Task: estimate the r2SCANh result for AlB2-type manganese diboride.
Answer: Debye temperature 910 K
Experimentally, it has a Debye temperature of 632 K (calorimetric, low-temperature specific heat).

Q: What does r2SCANh give for yttrium nickel borocarbide (space group I4/mmm, No. 139)?
A: The Debye temperature is 543 K.
As measured, it has a Debye temperature of 533 K (single crystal, calorimetric, from 8 T normal-state data at 3.5-20 K, heat-pulse thermal relaxation calorimetry).

Q: What does B3LYP give for B33 NiZr (space group Cmcm, No. 63)?
A: The Debye temperature is 307 K.
Experiment gives it a Debye temperature of 270 K (CrB type).

Q: What does r2SCANh give for alpha-Al2O3 (space group R-3c)?
A: The Debye temperature is 1052 K.
In experiments on Al2O3 (R-3c), the Debye temperature is 1026 K (corundum, 298 K, from elastic constants, from room-temperature elastic data).

Task: estimate the DFT-HSE06 result for CuDyGe (space group P63mc, No. 186).
Answer: Debye temperature 328 K

Q: What does HSE06+D3 give for YAG (YAG)?
A: The Debye temperature is 756 K.
Measurements on it find a Debye temperature of 710 K (polycrystal, from elastic constants, ultrasonic pulse-echo speeds of sound).

Task: estimate the PBE0 result for PbSe2Ta (space group P-6m2, No. 187).
Answer: Debye temperature 193 K
Experiment gives it a Debye temperature of 145 K (single crystal, calorimetric, low-temperature heat capacity).

Q: What does PBE0 give for Ti2AlN (space group P63/mmc)?
A: The Debye temperature is 777 K.
When it is measured, the Debye temperature is 761 K (211 MAX phase, calorimetric).

Q: What does r2SCANh give for Al20LaTi2 (space group Fd-3m, No. 227)?
A: The Debye temperature is 605 K.

Task: estimate the DFT-HSE06 result for ytterbium (space group Fm-3m, No. 225).
Answer: Debye temperature 93.4 K
When Yb (phase not stated) is measured, the Debye temperature is 120 K (calorimetric, low-temperature limit).

Q: What does PBE0 give for AlSb (space group F-43m)?
A: The Debye temperature is 302 K.
In experiments on it, the Debye temperature is 295 K (sphalerite, 300 K).

Q: What does PBE0 give for marcasite-type chromium diantimonide?
A: The Debye temperature is 291 K.
In the lab, it shows a Debye temperature of 290 K (marcasite/loellingite type, 90 K, calorimetric, maximum of the temperature-dependent Debye temperature).